Task: estimate the PET-OMat-S (machine-learned potential) result for Mn₃Al₇ (P3m1, No. 156).
Answer: V/N 14.7 Å3/atom

Q: What does MACE-MPA-0 (machine-learned potential) give for layered perovskite VSr₂O₄ (ε_biax = -1% in the (100) plane)?
A: The V/N is 13.6 Å3/atom.
Measurements on unstrained VSr2O4 (I4/mmm) find a volume of 13.22 Å³/atom (diffraction).

Q: What does DFT (PBEsol) give for LiTiPb2O6 (R3) (+1.5% uniaxial strain along [1-100])?
A: The V/N is 12.6 Å3/atom.

Task: estimate the DFT (r2SCAN) result for Cu₃AgSr₄ (Pmm2, No. 25) (ε_[100] = -1%, uniaxial).
Answer: V/N 29.1 Å3/atom

Task: estimate the DFT (PBEsol) result for W₂TaC (Cmmm, No. 65).
Answer: V/N 14.0 Å3/atom

Q: What does hybrid DFT (HSE06) give for TlZn2I5 (C2)?
A: The V/N is 44.7 Å3/atom.

Task: estimate the r2SCAN+D3(BJ) result for 1T-VS₂ (P-3m1, No. 164) (ε_biax = -0.5% in the (10-10) plane).
Answer: V/N 16.7 Å3/atom

Task: estimate the MACE-MPA-0 (machine-learned potential) result for CuSbTe₃ (Cmc2₁, No. 36).
Answer: V/N 31.9 Å3/atom

Task: estimate the HSE06+D3(BJ) result for C₃₀H₁₀F₆N₂O₄S₂ (P2₁/c, No. 14).
Answer: V/N 11.2 Å3/atom
Measurements on C30H10F6N2O4S2 (P21/c) find a volume of 11.15 Å³/atom (296 K, diffraction).

Task: estimate the DFT (r2SCAN) result for YRu3Si2 (P6/mmm) (+1% biaxial strain in the (10-10) plane).
Answer: V/N 16.1 Å3/atom

Task: estimate the EAM (force field) result for Ni₂PtFe₆ (P-3m1, No. 164).
Answer: V/N 11.8 Å3/atom

Task: estimate the r2SCAN+rVV10 result for WRbCsO₄ (I-4, No. 82).
Answer: V/N 30.0 Å3/atom

Q: What does MACE-MPA-0 (machine-learned potential) give for Ga₂Co₄FeMn (R3m, No. 160) (ordered R3m structure with 75% unlike-atom pairs)?
A: The V/N is 11.9 Å3/atom.

Q: What does DFT (r2SCAN) give for ReW₅Ta (Fmm2, No. 42)?
A: The V/N is 16.0 Å3/atom.

Task: estimate the DFT (r2SCAN) result for IrF₄ (Fdd2, No. 43) (P = 7.5 GPa).
Answer: V/N 11.3 Å3/atom

Task: estimate the HISS+SOC result for Sr2LiCuP2 (Pmm2).
Answer: V/N 21.5 Å3/atom

Q: What does rev-vdW-DF2 give for CrW₂Te₄Se₂ (P3m1, No. 156) (FM spin arrangement)?
A: The V/N is 24.5 Å3/atom.

Q: What does MACE-MPA-0 (machine-learned potential) give for ZnSn₂BeTe₄ (C2/m, No. 12)?
A: The V/N is 26.6 Å3/atom.

Task: estimate the HSE06+D3 result for GeIBr2 (C2/m) (at 1 GPa).
Answer: V/N 36.3 Å3/atom

Q: What does DFT (LDA) give for GeC (P63/mmc) (-3.6% uniaxial strain along [0001])?
A: The V/N is 15.0 Å3/atom.

Task: estimate the r2SCAN+rVV10 result for Ga3B5N5As3 (P3m1).
Answer: V/N 11.7 Å3/atom

Q: What does DFT (PBEsol) give for 15R-ZnS (R3m) (+1.5% biaxial strain in the (0001) plane)?
A: The V/N is 19.6 Å3/atom.
When unstrained ZnS (15-layer polytype, R3m) is measured, the volume is 19.85 Å³/atom (diffraction).

Q: What does DFT (PBEsol) give for wolframite-type GaTaO4 (P2/c) (+3% biaxial strain in the (001) plane)?
A: The V/N is 11.0 Å3/atom.

Task: estimate the PET-OMat-S+D3(BJ) (machine-learned potential) result for Sn₃Hf₂S₄Se₆ (P3m1, No. 156) (ε_biax = -1.5% in the (0001) plane).
Answer: V/N 23.5 Å3/atom

Q: What does DFT (r2SCAN) give for CaF₂ (P6₃/mmc, No. 194) (P = 8 GPa)?
A: The V/N is 11.0 Å3/atom.
When CaF2 (Fm-3m) at ambient pressure is measured, the volume is 13.59 Å³/atom (diffraction).

Q: What does r2SCAN+D3(BJ) give for SnHf2S5Te (P3m1)?
A: The V/N is 23.4 Å3/atom.

Task: estimate the hybrid DFT (HSE06) result for MgCd3SeTe3 (P3m1).
Answer: V/N 33.3 Å3/atom

Task: estimate the hybrid DFT (HSE06) result for Au₆MnHf (C2/m, No. 12) (ε_[010] = +1.2%, uniaxial).
Answer: V/N 17.7 Å3/atom

Task: estimate the PET-OMat-S (machine-learned potential) result for Ni₄Pd₄Fe (I4/mmm, No. 139) (ε_biax = +3% in the (110) plane).
Answer: V/N 13.3 Å3/atom

Task: estimate the EAM (force field) result for PdAgCo₂ (P2₁/m, No. 11).
Answer: V/N 13.7 Å3/atom

Q: What does hybrid DFT (HSE06) give for SnTe₂ (Pa-3, No. 205) (ε_biax = -3% in the (111) plane)?
A: The V/N is 36.0 Å3/atom.

Task: estimate the DFT (PBEsol) result for SnSb₂Se₂Te₂ (Imm2, No. 44).
Answer: V/N 29.8 Å3/atom